First-principles data

ZnO, sheet by DFT-LDA -> highest zone-centre vibration of the computed cell 590.0 cm⁻¹
Tl3AsS3 in #160, +2.25% shear, axes [0001] and [11-20] by GGA-PBEsol -> hole mass (harmonic mean over directions) 0.376 m_e, energy relative to the unstrained cell 0.288 meV/atom, shear stress 0.157 GPa
D019 Fe3Sn in P63/mmc by GGA-PBE -> lattice constant a 5.463 Å, lattice constant c 4.311 Å, density 8.531 g/cm³, mean distance to the nearest neighbour 2.536 Å, shortest distance from Sn to its first shell of neighbours 2.736 Å, longest distance from Sn to its first shell of neighbours 2.763 Å; vs experiment: a = 5.46, c = 4.36 Å (D0_19, phase stable 760-900 C)
Cs2Sn2Cl3Br3 in P4mm by GGA-PBE -> density 3.695 g/cm³, mean distance to the nearest neighbour 3.071 Å, lattice constant a 5.757 Å, lattice constant c 11.52 Å
CoNi3Si4 in #6, +4.5% (010) biaxial strain by GGA-PBE -> longest distance from Ni to its first shell of neighbours 2.833 Å, strain normal to the (010) plane -7.166 %
BaLa3Cr4O12 in #6 by PBE+U -> net magnetic moment 0.00 μB/atom
PbFe2O4 in #9, +1.5% shear, axes [010] and [001] by GGA-PBE -> largest spin moment on one atom 3.526 μB, energy relative to the unstrained cell 0.185 meV/atom, shear stress 0.212 GPa
CsI in #225, +1.5% (001) biaxial strain by PET-MAD-S 1.6 (machine-learned potential) -> volume 60.3 Å³/atom; vs experiment: unstrained CsI (Pm-3m): volume = 47.62 Å³/atom (diffraction)
Fe3CoB2 in #42, +1.6% strain applied along the [010] axis by GGA-PBE -> computed band gap 0.00 eV
Au4C3 in R-3m by GGA-PBEsol -> density 13.85 g/cm³, mean distance to the nearest neighbour 2.097 Å, lattice constant a 3.210 Å, lattice constant c 33.20 Å, mean distance from the Au site to its 4 nearest neighbours 2.271 Å
PbZrO3 in #221, 5 GPa by rev-vdW-DF2 -> computed band gap 2.42 eV
monoclinic NaOH, under biaxial strain of +2% in the (001) plane, other dimensions fixed by GGA-PBE -> energy relative to the unstrained cell 2.571 meV/atom, mean in-plane stress, positive in tension 1.767 GPa
β-brass (CuZn) in Pm-3m, at 7.5 GPa by revPBE+D3(BJ) -> density of states within about 0.2 eV of the Fermi level 0.243 states/eV per atom, mean Fermi velocity 13.58 10⁵ m/s, Drude plasma energy (mean over directions) 9.774 eV, resistivity times mean free path, ρλ (mean over directions) 7.043 10⁻¹⁶ Ω m²
Cr3Se4, sheet, +1% uniaxial strain along the shortest lattice vector by GGA-PBEsol -> work function 5.14 eV
Cs2CdSeSO6 in R3m by GGA-PBEsol -> mean electron effective mass 0.63 m_e
BaSrW2O6 in #123, lattice parameters set to BaSrV2O6 values by GGA-PBEsol -> mean distance to the nearest neighbour 2.084 Å, mean distance from the W site to its 6 nearest neighbours 1.933 Å
Pb2SnTiO6 in #99, starting from the monoclinic Cm structure by DFT-LDA -> computed smallest direct gap 2.381 eV
Pt3Sb2Se2 in #199 by GGA-PBE -> density of states within about 0.4 eV of the Fermi level 0.303 states/eV per atom
Hf4SO7 in #1, -1% strain applied along the [010] axis by HSE06@PBE -> computed band gap 4.77 eV
BaCaSb4 in #6 by GGA-PBE -> formation energy -0.66 eV/atom
TaNbAsP in Imm2, -0.5% biaxial strain in the (100) plane by GGA-PBE -> lattice constant a 3.389 Å, lattice constant b 3.415 Å, lattice constant c 11.53 Å, density 9.453 g/cm³, mean distance to the nearest neighbour 2.559 Å, shortest distance from Ta to its first shell of neighbours 2.566 Å
GeSiO4 in #9, -1.6% (001) biaxial strain by GGA-PBEsol -> mean electron effective mass 0.56 m_e
Ga4TeSeS2 in Pm by GW (G0W0 from PBE) -> computed band gap 2.08 eV
hcp Zr by EAM (force field) -> lowest optical phonon at the zone centre (negative if imaginary) 89.47 cm⁻¹